Calculated properties

AlGa₅In₂N₈ [Cm], biaxial ε_∥ = +1.5%, (100) plane; GGA-PBEsol; mean atomic volume: 12.5 Å3/atom
Pb2HfTiO6 [Pmm2], +1.6% biaxial strain in the (001) plane; GGA-PBE (remark: doubtful); conduction-band effective mass: 1.21 m0
AlAs₂Ga₅P₄ [P3m1], uniaxial strain ε = +1.6% along [112̄0]; GGA-PBE; average strain perpendicular to the loading direction: -0.332 %
O₄TaV [Pmmm]; GGA-PBEsol; net spin moment: 0.28 μB/atom
Co₂Cr₃Si [Fd3̄m]; GGA-PBE; largest local spin magnetic moment μ_spin: 0.810 μ_B
Zn5Ga [P-6m2], -1.5% uniaxial strain along [1-100]; PET-MAD-S 1.6 (machine-learned potential); mean atomic volume: 15.1 Å3/atom
Co2NiSn6 [P-3m1]; GGA-PBEsol; formation energy from the elements: -0.18 eV atom⁻¹
VPtNi [Pmmm], -1.5% biaxial strain in the (001) plane; GGA-PBEsol; mean atomic volume: 12.4 Å3/atom
ilmenite-type lithium metaarsenate, biaxial ε_∥ = -0.8%, (0001) plane; GGA-PBEsol; lattice parameter a: 4.808 Å; c: 14.26 Å; crystal density: 4.534 g/cm3; ⟨d_NN⟩: 1.863 Å; shortest As nearest-neighbour distance: 1.832 Å; maximum first-shell As–neighbour separation r_max: 1.864 Å; vs measured: unstrained LiAsO3 (C2/c): density = 3.66 g/cm³ (single crystal, pycnometry); unstrained LiAsO3 (trigonal, R-3): a = 4.808, c = 14.21 Å
Li2SnCSiO7 [P21/m]; GGA-PBE; conduction-band effective mass: 0.62 m0
Co₃Cu₃NbOs [P4̄m2]; GGA-PBE (remark: doubtful: it includes the strain energy of another functional's geometry); formation energy from the elements: 0.26 eV atom⁻¹
Ta₂O₅ (tantalum(V) oxide) [Cmmm]; HSE06@PBE; calculated bandgap energy: 3.96 eV; vs measured: Ta2O5 (phase not stated): band gap = 3.9 eV
As₂B₇N₂P₃ [Imm2]; GGA-PBE; mean atomic volume: 10.6 Å3/atom
GaBiO4 [P3121], +3% biaxial strain in the (0001) plane, other dimensions held; GGA-PBE; ⟨d_NN⟩: 1.895 Å; shortest Bi nearest-neighbour distance: 2.027 Å; maximum first-shell Bi–neighbour separation r_max: 2.040 Å
Al₃AsSb₂ [P3m1], biaxial ε_∥ = +1.5%, (112̄0) plane; GGA-PBE; frequency of the lowest Γ-point optical mode (negative values denote imaginary frequencies): 48.26 1/cm
beta-quartz silicon(IV) oxide; HSE06 hybrid DFT; calculated bandgap energy: 7.51 eV; vs measured: SiO2 (phase not stated): band gap = 9.0 eV (indirect)
CuO₂Zn [P3m1]; SevenNet-0 (machine-learned potential); mean atomic volume: 12.1 Å3/atom
PbF₂ (lead difluoride) [P2₁2₁2₁], +4.5% shear deformation between [100] and [010]; B3LYP; calculated bandgap energy: 5.86 eV; vs measured: unstrained PbF2 (Fm-3m): band gap = 5.84 eV (298 K, reflectance)
GaInS₂ [P6̄m2], with the lattice vectors of InGaSe₂; PBE0@PBE; calculated direct band gap: 1.937 eV
HfO₆Sr₂Ti [P4/mmm], uniaxial strain ε = +2% along [100]; GGA-PBEsol; direction-averaged hole mass m_h (harmonic mean): 1.241 m0; E_strain: 3.930 meV atom⁻¹; stress along the uniaxial loading direction (positive for tension): 5.121 GPa
CGe₂Si [R3m], P = 9 GPa; GFN1-xTB (tight binding); mean atomic volume: 15.5 Å3/atom
CdO₂Zn [P4/mmm]; PET-OMat-S (machine-learned potential); elastic tensor component C44: 55.24 GPa; ν_VRH: 0.344; longitudinal sound velocity v_l (polycrystalline): 5.295 km/s; polycrystalline shear wave velocity: 2.582 km/s; Debye temperature from elastic constants: 375.6 K
Ge₂PbSi [P4̄m2], uniaxial strain ε = +0.5% along [110]; PW91 (remark: doubtful); density of states N(E) averaged over approximately E_F ± 0.2 eV: 0.080 states/eV per atom
Br₃Cs₂I₃Zr [R3m], biaxial ε_∥ = +1%, (0001) plane; r2SCAN meta-GGA; mean atomic volume: 42.6 Å3/atom